Calculated properties

GAM gives As1 Ga3 Sb2 (P3m1) (at 8 GPa) an electronic density of states near the Fermi level (within about 0.2 eV) of 0.023 states/eV per atom.
GGA-PBEsol predicts that Lu2 Mg1 O6 Si1 (R-3) has a direction-averaged optical dielectric constant of 4.189, a directionally averaged long-wavelength refractive index of 2.047 and a n_e − n_o of -0.036.
DFT-LDA gives AlSb (P42/mnm) a volume of 30.3 Å³/atom. Experiment gives AlSb (F-43m) a volume of 28.86 Å³/atom (diffraction).
HSE gives Nb1 Sb1 Zr1 (I4/mmm) (+1% biaxial strain in the (100) plane) a calculated VBM–CBM gap of 0.00 eV.
SOGGA predicts that NbNiGe (I4/mmm) has an electronic density of states near the Fermi level (within about 0.2 eV) of 0.688 states/eV per atom and a ΔE (vs. P4/nmm phase) of -1.54 meV atom⁻¹.
r²SCAN gives Ni3 Rh2 (Immm) (-0.5% biaxial strain in the (100) plane) (remark: without LO-TO splitting) a highest optical phonon frequency at Γ of 249 cm-1.
GGA-PBEsol gives ordered Y2Se2.5S0.5 (P-1) a volume of 27.1 Å³/atom.
WC predicts that Au1 Cu1 In1 Pt1 (F222) has an electronic density of states near the Fermi level (within about 0.4 eV) of 0.310 states/eV per atom.
r²SCAN predicts that Mo2 Pt1 Rh1 (Pmmm) (remark: without LO-TO splitting) has a highest optical phonon frequency at Γ of 224 cm-1.
HSE gives Li1 N1 Se1 Th1 (R-3m) (+4.5% shear strain between [11-20] and [1-100]) a lowest Γ-point phonon frequency excluding acoustic modes (imaginary reported as negative) of 83.95 cm-1.
DFT-LDA predicts that TaFePtPd (I-4m2) has an electronic density of states near the Fermi level (within about 0.2 eV) of 1.125 states/eV per atom, a Fermi velocity averaged over the Fermi surface of 2.545 10⁵ m/s, an electron spin polarization in an energy window around E_F of -59.70 % and a largest single-site spin moment (m_max) of 1.640 Bohr magnetons.
GGA-PBEsol predicts that V2ZnCu (P4mm) (on the lattice of V2AuCu) has an electronic density of states near the Fermi level (within about 0.2 eV) of 1.020 states/eV per atom, a Fermi velocity averaged over the Fermi surface of 3.205 10⁵ m/s, a direction-averaged Drude plasma frequency of 4.869 eV, a basal-plane Drude plasma energy ħω_p of 5.529 eV, a free-carrier plasma energy in the c direction of 3.162 eV and a product of resistivity and electron mean free path, averaged over directions of 7.742 10⁻¹⁶ Ω m².
r2SCAN+D3(BJ) predicts that Sn3SeS5 (R3) (-2.25% uniaxial strain along [11-20], other dimensions held) (remark: without LO-TO splitting) has a highest optical phonon frequency at Γ of 344 cm-1.
r²SCAN predicts that Al1 Ca3 N1 (Pm-3m) has a lowest Γ-point phonon frequency excluding acoustic modes (imaginary reported as negative) of 153.1 cm-1, an electron-phonon mass enhancement parameter λ of 0.286 and an electronic mean free path ℓ at 300 K of 6.312 nm.
HSE gives Hf1 Pd1 (P4/nmm) a calculated VBM–CBM gap of 0.00 eV.
GGA-PBEsol gives V4Ir (C2/m) a lowest Γ-point phonon frequency excluding acoustic modes (imaginary reported as negative) of 141.5 cm-1.
GGA-PBEsol gives Al2 Ga1 Zn2 (P2/m) (remark: doubtful: it relaxed to a cell whose proportions differ from the given one's by over 8%) a volume of 16.4 Å³/atom.
optB88-vdW gives Hf2 Se4 Sn1 Te2 (C2/m) a calculated VBM–CBM gap of 0.00 eV.
DFT-LDA gives As2 F2 O6 Ti1 (P-3) a formation energy of -2.09 eV per atom.
GLLB-SC gives Cd2 Pb2 S1 Se3 (Pm) (+3.6% shear strain between [001] and [010]) a calculated VBM–CBM gap of 0.95 eV.
DFT-LDA gives Al3 Co1 Mn2 (P4/mmm) a calculated VBM–CBM gap of 0.00 eV.
MACE-MPA-0 (machine-learned potential) predicts that Ge1 W7 (Pm-3) has a v_L (polycrystal) of 5.039 km s⁻¹, a transverse wave speed c_T in a polycrystalline solid of 2.353 km s⁻¹ and an elastic-constant Debye temperature T_D of 314.5 K.
HSE03 gives Ge2 In1 Sb1 Se5 (P3m1) a calculated VBM–CBM gap of 0.00 eV.
r²SCAN predicts that Mg1 Pb2 Sn3 Te6 (C2/m) has a volume of 32.5 Å³/atom.
PET-OMat-S (machine-learned potential) gives Hg2Ge2P3As (C2) a lowest Γ-point phonon frequency excluding acoustic modes (imaginary reported as negative) of 33.45 cm-1.
r2SCAN+D3(BJ)+SOC gives Al1 Nb6 Sb1 (Pm-3) (on the lattice of Nb6WAl) an electronic density of states near the Fermi level (within about 0.2 eV) of 1.232 states/eV per atom.
GGA-PBEsol predicts that ordered Ge0.5Si2.5C (Amm2) has a lowest Γ-point phonon frequency excluding acoustic modes (imaginary reported as negative) of 69.48 cm-1.
GGA-PBEsol gives Y2ScAlN4 (R3m) a formation energy of -1.67 eV per atom.
DFT-LDA predicts that ordered PtGe0.5Si0.5 (Fm-3m) has a volume of 14.5 Å³/atom.
GFN1-xTB (tight binding) gives Ni3 Pd1 Si8 (Pm-3m) a highest phonon frequency at q = 0 for the cell used in the calculation of 251.8 cm-1.
HSE12 gives In1 Li2 Ru1 (F-43m) a lowest Γ-point phonon frequency excluding acoustic modes (imaginary reported as negative) of 173.5 cm-1.
GGA-PBEsol predicts that LiCuInGaTe4 (I-4) has a directional harmonic mean hole mass ⟨1/m_h*⟩⁻¹ of 0.215 m₀, an arithmetic mean of the Voigt and Reuss shear moduli of 16.36 GPa, a VRH Young's modulus of 43.08 GPa, a C11 of 52.40 GPa, a C12 of 32.45 GPa and a C13 of 31.25 GPa.